| compound | space group | case | measured | method | remark | result |
|---|---|---|---|---|---|---|
| trigonal La2O3 (lanthanum sesquioxide) | P-3m1 | -1.2% (10-10) biaxial strain | unstrained La2O3 (P-3m1): highest zone-centre phonon = 408 cm⁻¹ (single crystal, Raman spectroscopy) | DFT (LDA) | without LO-TO splitting | highest phonon wavenumber at q = 0 (without LO–TO splitting) 452 cm^-1 |
| GeGa4Te7 | P-3m1 | - | - | DFT-PBEsol | - | N(E) within ~0.4 eV of E_F 0.449 states/eV per atom |
| rhombohedral ScYO3 | R3c | - | - | HSE03 | - | theoretical direct gap E_g,dir 6.005 eV |
| orthorhombic Fe2CoPd | Amm2 | at the lattice parameters of Fe2CoNi | - | DFT-PBE | - | N(E) within ~0.4 eV of E_F 0.933 states/eV per atom; electron spin polarization in an energy window around E_F -40.57 %; max. atomic spin moment m_s 2.725 μB |
| monoclinic MgCd2MnS4 | Pm | - | - | DFT-PBEsol | - | formation energy -0.77 eV per atom |
| monoclinic Sc3Al2N5 | C2/m | +3% (100) biaxial strain | - | DFT-PBEsol | - | directionally averaged hole effective mass (harmonic mean) 0.444 m_0; mean in-plane normal stress in the tension-positive convention 12.83 GPa |
| tetragonal Nb2CN | P4/mmm | - | - | DFT-r2SCAN | - | N(E) within ~0.4 eV of E_F 0.395 states/eV per atom |
| V2O5 | Pmm2 | - | V2O5 (rhombic, Pmmn): density = 3.357 g/cm³ (291 K) | DFT-PBEsol | - | D_calc 4.091 g/cm³; average nearest-neighbor distance ⟨d_NN⟩ 1.747 Å; unit cell dimension a 3.553 Å; length of lattice vector b 6.985 Å; lattice constant c 5.950 Å; mean first-shell distance ⟨R⟩ for the V site 1.899 Å |
| rhombohedral ZrTiN2 | R-3m | - | - | DFT-r2SCAN | doubtful: it includes the strain energy of another functional's geometry | formation energy -1.92 eV per atom |
| rhombohedral Ni4GeSi3 | R3 | +1% (0001) biaxial strain | - | DFT-PBE | - | strain perpendicular to the (0001) plane -1.073 % |
| W2NbCrN4 | P3m1 | -2% biaxial strain in the (0001) plane | - | CHGNet 0.3.0 (machine-learned potential) | - | volume 9.9 Å3/atom |
| rorisite (CaFCl) | P4/nmm | at 5 GPa | - | DFT-PBEsol | - | theoretical energy band gap 5.39 eV |